DFT results

1. Mo₂C [Pbcn, orthorhombic], (110)-oriented surface, film thickness 11.1 Å: HSE06 hybrid DFT (remark: doubtful: it includes the strain energy of another functional's geometry) surface energy 3.1 J/m²
2. Rh2O3(II)-type In₂O₃: DFT-LDA (remark: doubtful: it includes the strain energy of another functional's geometry) formation energy -1.8 eV per atom; vs measured: In2O3 (Ia-3): formation enthalpy -925.8 kJ/mol (298 K, Kubaschewski thermochemical tables)
3. Nb₂Cr₃Si [P6₃/mmc, hexagonal], tantalum substituting for niobium (TaNb), 25% Ta-doped: optB86b-vdW density of states within about 0.4 eV of the Fermi level 0.611 states/eV per atom
4. Cs2NaScH6, (110) film, about 9 Å thick, with Br for the outermost H: HSEsol computed smallest direct gap 2.242 eV
5. ScMnRh₆ [Pmmm, orthorhombic], neutral scandium-on-manganese antisite defect (ScMn), 32-atom simulation cell: DFT (PBEsol) density of states within about 0.4 eV of the Fermi level 1.026 states/eV per atom, spin polarisation near the Fermi level 5.13 %, net spin moment of the cell 2.623 μB, largest spin moment on one atom 2.866 μB
6. ScAgP₂O₇ [C2, monoclinic], neutral interstitial copper atom (Cuᵢ), 33-atom cell, μi = μi(pure element): MACE-MPA-0+D3(BJ) (machine-learned potential) formation energy 2.4 eV
7. Pd2AuSn4 [C2/m]: PBEsol+DMFT largest lasting moment of a d shell in the paramagnet 0.000 μB, largest instantaneous moment of a d shell 0.711 μB, mass enhancement of the quasiparticles 1.006
8. TiAu₂Zn₂ [Cmcm, orthorhombic]: r2SCAN meta-GGA lattice constant a 4.222 Å, lattice constant b 17.39 Å, lattice constant c 4.317 Å
9. Mg₄Ga₂N [I4₁/amd, tetragonal], neutral missing magnesium atom (VMg) (9-fold site), 28-atom simulation cell: HSE06 hybrid DFT density of states within about 0.4 eV of the Fermi level 0.214 states/eV per atom
10. BeGeN₂ [Pna2₁, orthorhombic], (010)-oriented surface, film thickness 8.9 Å: HISS+SOC electron affinity 2.7 eV
11. PdO₂F₂ [P-1, triclinic], neutral missing oxygen atom (VO) (site 1 of 2), 30-atom cell, μi = μi(pure element): r2SCAN meta-GGA (remark: doubtful: it includes the strain energy of another functional's geometry) formation energy 0.8 eV
12. HfTiPt2Se8 [C2], sheet, 1 layer: rVV10 cleavage energy 0.4 J/m²